When Sc5Ir4In (P4/mmm) is calculated with DFT (r2SCAN), the lattice constant a is 3.135 Å, the lattice constant c is 18.34 Å, the density is 10.21 g/cm³, the mean distance to the nearest neighbour is 2.806 Å and the shortest distance between two atoms is 2.758 Å.
When neutral aluminum on the indium site (Al<sub>In</sub>) in MgInAl (P4/nmm) (54-atom simulation cell) is calculated with r2SCAN+SOC (remark: doubtful), the density of states within about 0.4 eV of the Fermi level is 0.440 states/eV per atom.
We ran DFT (r2SCAN) on niobium-site gadolinium (Gd<sub>Nb</sub>) in Mg<sub>3</sub>Nb<sub>6</sub>O<sub>11</sub> (P-3m1) (substitution level 1/12) (remark: doubtful: it includes the strain energy of another functional's geometry) and found that its substitution energy is 0.59 eV.
When the (001) surface of HfTiSi (P4/nmm) (14.5 Å film) is calculated with hybrid DFT (HSE06), the calculated band gap is 0.00 eV.
We ran rVV10 on ZrSnS<sub>4</sub> (P2<sub>1</sub>/m) and found that its volume is 23.5 Å³ per atom.
We ran DFT (r2SCAN) on Zr<sub>2</sub>CoSi(010) (Pmc2<sub>1</sub>) (film thickness 15.9 Å) and found that its mean distance to the nearest neighbour is 2.517 Å, its distance between the film's outermost nuclei is 14.55 Å and its shortest distance between two atoms is 2.249 Å.
When germanium-site gallium (Ga<sub>Ge</sub>) in BaMg<sub>2</sub>Zn<sub>2</sub>Ge<sub>2</sub> (R-3m) (substitution level 1/8) is calculated with DFT-PBEsol (remark: doubtful), the density of states within about 0.4 eV of the Fermi level is 0.296 states/eV per atom.
As measured, DyAsO4 (I41/amd) has a volume of 13.10 Å³/atom (diffraction). We ran DFT (r2SCAN) on DyAsO4 (I41/amd) and found that its volume is 13.2 Å³ per atom.
We ran rVV10 on a nanosheet of PtSe<sub>4</sub> (P2<sub>1</sub>/c) (1 layer thick) and found that its cleavage energy is 0.47 J/m².
We ran SOGGA on ordered TiRu<sub>2</sub>Sn<sub>0.25</sub>Ge<sub>0.75</sub> (Pm-3m) (remark: doubtful: it includes the strain energy of another functional's geometry) and found that its formation energy is -0.70 eV per atom.
We ran r2SCAN+D3(BJ) on a nanosheet of Nb<sub>2</sub>Sn<sub>3</sub>S<sub>7</sub>Se<sub>3</sub> (Cm) (1 layer thick) and found that its ionization energy is 5.72 eV.
When ordered Zr<sub>0.5</sub>Ti<sub>0.5</sub>PtPd<sub>2</sub> (P4/mmm) is calculated with EAM (force field), the energy of mixing from ZrPtPd2 and TiPtPd2 in the P4/mmm structure is -10.14 meV/atom.
We ran DFT-PBEsol on MoCo<sub>3</sub>Al<sub>2</sub>(110) (P4/mmm) (film thickness 3.9 Å) (remark: doubtful) and found that its magnetic moment is 0.20 μB per atom.
We ran DFT-PBEsol on TiAl<sub>7</sub> (Fm-3m) and found that its density of states within about 0.4 eV of the Fermi level is 0.612 states/eV per atom.
When BaPdCuGa (R3m) is calculated with MACE-MPA-0 (machine-learned potential), the elastic constant C44 is 10.68 GPa, the Poisson's ratio (Hill average) is 0.312, the longitudinal speed of sound in a polycrystal is 3.265 km/s, the transverse speed of sound in a polycrystal is 1.707 km/s and the elastic Debye temperature is 196.9 K.
We ran DFT-PBEsol on tantalum-site gold (Au<sub>Ta</sub>) in pyrochlore Ca<sub>2</sub>Ta<sub>2</sub>O<sub>7</sub> (substitution level 1/8) and found that its calculated widest gap near the Fermi level is 1.441 eV and its calculated gap between filled and empty levels is 0.248 eV.